Simulation summary

Crystal & Space group & System & Theory & Cell volume per atom [Å³/atom] & expt. \\
\hline
ordered ZnSe0.5S0.25Te0.25 & No. 6 & - & HSE06 & 24 & - \\
Na2GeTeO6 & No. 148 & - & r2SCAN & 10 & Na2GeTeO6 (P-31c): volume = 11.96 Å³/atom (diffraction) \\
CdZn2SeTe2 & No. 3 & - & SCAN+rVV10 & 25 & - \\
ordered BaGa0.5Al0.5 & No. 160 & +4.5% biaxial strain in the (0001) plane & PET-OMat-S (machine-learned potential) & 44 & - \\
ordered ZrIn0.5Al0.5 & No. 123 & -0.5% biaxial strain in the (100) plane & HISS & 20 & - \\
WTiCN & No. 160 & at 7.5 GPa & r2SCAN & 10 & - \\
Mg2Pd3Zn & No. 123 & - & AM05 & 15 & - \\
TiIr & No. 65 & +1.5% biaxial strain in the (001) plane & PBEsol & 15 & unstrained TiIr (P4/mmm): volume = 14.74 Å³/atom (diffraction) \\
TiIrAs & No. 189 & - & HSE06 & 15 & - \\
CdGaSn2 & No. 123 & - & r2SCAN & 24 & - \\
WNi2Ag & No. 123 & - & LDA & 13 & - \\
Ti2ZrNi4Sb4 & No. 121 & - & PET-OMat-S (machine-learned potential) & 19 & - \\
RaS2 & No. 15 & +0.8% biaxial strain in the (001) plane & HISS & 32 & - \\
MgPb4SSe4 & No. 160 & - & r2SCAN & 35 & - \\
TiRuRhAl & No. 216 & - & PET-OMAD-S (machine-learned potential) & 14 & - \\
MgYAg2Si2 & No. 164 & - & PBEsol & 18 & - \\